{"compound": "SrRh2B2N", "space_group": "I4/mmm, no. 139", "system": "at 10 GPa", "method": "DFT-r2SCAN", "lowest zone-center optical phonon frequency (negative if imaginary) [cm-1]": 138.3}
{"compound": "Zr3IrAu2Zn3", "space_group": "P-62m", "method": "MACE-MPA-0 (machine-learned potential)", "lowest zone-center optical phonon frequency (negative if imaginary) [cm-1]": 64.17}
{"compound": "Mg2GeZnO4", "space_group": "Pmm2, no. 25", "system": "on the lattice of Mg2SnZnO4", "method": "rVV10", "lowest zone-center optical phonon frequency (negative if imaginary) [cm-1]": -215.6}
{"compound": "Ag3Si2", "space_group": "R-3m", "system": "on the lattice of Cu3Si2", "method": "SevenNet-l3i5 (machine-learned potential)", "lowest zone-center optical phonon frequency (negative if imaginary) [cm-1]": 56.46}
{"compound": "MnFe2Si", "space_group": "Fm-3m, no. 225", "system": "+0.75% uniaxial strain along [001]", "method": "DFT-r2SCAN", "lowest zone-center optical phonon frequency (negative if imaginary) [cm-1]": 255.3}
{"compound": "chalcopyrite CuInSe2", "space_group": "I-42d, no. 122", "system": "at 2 GPa", "method": "DFT-r2SCAN", "lowest zone-center optical phonon frequency (negative if imaginary) [cm-1]": 54.50, "average lattice thermal conductivity at 300 K [W/m·K]": 7.740, "lattice contribution to the thermal conductivity normal to the c axis at 300 K [W/m·K]": 7.723, "c-axis lattice thermal conductivity at 300 K [W/m·K]": 7.774, "mean phonon thermal conductivity κph at 300 K, excluding phonon-isotope scattering [W/m·K]": 7.802, "measured": "CuInSe2 (I-42d) at ambient pressure: thermal conductivity 3.7 W/(m K) (298 K); CuInSe2 (chalcopyrite, I-42d) at ambient pressure: thermal conductivity 0.086 W/(cm K)"}
{"compound": "wurtzite MnTe", "method": "DFT-r2SCAN", "remark": "not the ground state", "lowest zone-center optical phonon frequency (negative if imaginary) [cm-1]": 36.08}
{"compound": "fluorite CeO2", "system": "-1.5% uniaxial strain along [001]", "method": "DFT-r2SCAN", "lowest zone-center optical phonon frequency (negative if imaginary) [cm-1]": 276.9, "average lattice thermal conductivity at 300 K [W/m·K]": 15.71, "lattice contribution to the thermal conductivity normal to the c axis at 300 K [W/m·K]": 15.53, "c-axis lattice thermal conductivity at 300 K [W/m·K]": 16.07, "mean phonon thermal conductivity κph at 300 K, excluding phonon-isotope scattering [W/m·K]": 15.74, "measured": "unstrained CeO2 (Fm-3m): thermal conductivity 11.5 W/(m K) (ceramic, 311 K, not fully dense, bulk density 6.20 g/cm3, high vacuum apparatus), thermal conductivity 12.1 W/(m K) (typical insulator ceramic), thermal conductivity 14.1 W/(m K) (polycrystal, 95% dense, 295 K)"}
{"compound": "ordered In0.6Ga0.2Al0.2N", "space_group": "R3m, no. 160", "system": "+3% biaxial strain in the (10-10) plane", "method": "DFT-PBEsol", "lowest zone-center optical phonon frequency (negative if imaginary) [cm-1]": 57.20}
{"compound": "V3Ag2", "space_group": "I4/mmm", "method": "DFT-r2SCAN", "lowest zone-center optical phonon frequency (negative if imaginary) [cm-1]": 95.58}
{"compound": "CaZnOSe", "space_group": "P63mc", "method": "DFT-HSE06", "lowest zone-center optical phonon frequency (negative if imaginary) [cm-1]": 53.52}
{"compound": "Mg2ZnO3", "space_group": "Cmcm, no. 63", "method": "DFT-PBEsol", "lowest zone-center optical phonon frequency (negative if imaginary) [cm-1]": 138.9, "average lattice thermal conductivity at 300 K [W/m·K]": 21.51, "mean phonon thermal conductivity κph at 300 K, excluding phonon-isotope scattering [W/m·K]": 22.05}
{"compound": "ordered Cd0.25Hg0.25Zn0.5S", "space_group": "R3m, no. 160", "system": "-1.5% uniaxial strain along [11-20]", "method": "DFT-r2SCAN", "lowest zone-center optical phonon frequency (negative if imaginary) [cm-1]": 24.04}
{"compound": "ordered Cd0.25Zn0.75Se0.25Te0.75", "space_group": "Pmm2, no. 25", "method": "DFT-PBEsol", "lowest zone-center optical phonon frequency (negative if imaginary) [cm-1]": 43.52}
{"compound": "NaLiTe", "space_group": "Pnma, no. 62", "method": "DFT-PBEsol", "lowest zone-center optical phonon frequency (negative if imaginary) [cm-1]": 53.30, "mean clamped-ion dielectric constant": 5.461, "directionally averaged long-wavelength refractive index": 2.337}
{"compound": "Cs3SeO4F", "space_group": "P-43m, no. 215", "method": "DFT-HSE06", "lowest zone-center optical phonon frequency (negative if imaginary) [cm-1]": 28.16}
{"compound": "Ge2S3", "space_group": "R-3, no. 148", "system": "-2% uniaxial strain along [0001]", "method": "r²SCAN+rVV10", "lowest zone-center optical phonon frequency (negative if imaginary) [cm-1]": 90.60}
{"compound": "Ti4RuCu", "space_group": "P4/mmm, no. 123", "method": "DFT-HSE06", "lowest zone-center optical phonon frequency (negative if imaginary) [cm-1]": 106.6}
{"compound": "rhombohedral graphite (C)", "space_group": "R-3m", "system": "-1.6% biaxial strain in the (0001) plane", "method": "r²SCAN+rVV10", "lowest zone-center optical phonon frequency (negative if imaginary) [cm-1]": 874.4}
{"compound": "RhAg4", "space_group": "I4/m", "system": "+1.2% uniaxial strain along [001]", "method": "DFT-PBEsol", "lowest zone-center optical phonon frequency (negative if imaginary) [cm-1]": 114.9}
{"compound": "Sc2HfRu3Si3", "space_group": "Amm2, no. 38", "method": "PET-MAD-S 1.6 (machine-learned potential)", "lowest zone-center optical phonon frequency (negative if imaginary) [cm-1]": 117.1}
{"compound": "TaPd2Al", "space_group": "P4/mmm", "method": "DFT-HSE06", "lowest zone-center optical phonon frequency (negative if imaginary) [cm-1]": 115.8}
{"compound": "In3Al4P4As3", "space_group": "R3m, no. 160", "system": "at 3 GPa", "method": "DFT-r2SCAN", "lowest zone-center optical phonon frequency (negative if imaginary) [cm-1]": 33.50}
{"compound": "CsCaSb", "space_group": "P4/nmm, no. 129", "method": "DFT-r2SCAN", "lowest zone-center optical phonon frequency (negative if imaginary) [cm-1]": 42.93, "average lattice thermal conductivity at 300 K [W/m·K]": 1.402, "lattice contribution to the thermal conductivity normal to the c axis at 300 K [W/m·K]": 1.738, "c-axis lattice thermal conductivity at 300 K [W/m·K]": 0.730, "mean phonon thermal conductivity κph at 300 K, excluding phonon-isotope scattering [W/m·K]": 1.419}
{"compound": "trigonal BaSi2", "method": "DFT (LDA)", "lowest zone-center optical phonon frequency (negative if imaginary) [cm-1]": 147.1}
{"compound": "Ag2ZnSiS2Se2", "space_group": "Fmm2, no. 42", "method": "PET-OMAD-S (machine-learned potential)", "lowest zone-center optical phonon frequency (negative if imaginary) [cm-1]": 38.99}
{"compound": "V3In", "space_group": "Pm-3n, no. 223", "method": "DFT-PBEsol", "lowest zone-center optical phonon frequency (negative if imaginary) [cm-1]": 76.15}
{"compound": "Mg2PN3", "space_group": "Cmc2_1, no. 36", "method": "DFT-PBEsol", "lowest zone-center optical phonon frequency (negative if imaginary) [cm-1]": 229.9, "mean clamped-ion dielectric constant": 4.297, "directionally averaged long-wavelength refractive index": 2.073}
{"compound": "YSO", "space_group": "Cmce", "method": "DFT-PBEsol", "lowest zone-center optical phonon frequency (negative if imaginary) [cm-1]": 74.24}
{"compound": "Y3ScC2S2", "space_group": "P3m1, no. 156", "method": "DFT-PBEsol", "lowest zone-center optical phonon frequency (negative if imaginary) [cm-1]": 73.70}
{"compound": "MgPt2In", "space_group": "Pmm2", "method": "BEEF-vdW", "lowest zone-center optical phonon frequency (negative if imaginary) [cm-1]": 20.64}
{"compound": "CaZr2Ir2", "space_group": "I4/mmm, no. 139", "system": "-1.5% biaxial strain in the (001) plane", "method": "DFT-PBEsol", "lowest zone-center optical phonon frequency (negative if imaginary) [cm-1]": 98.40}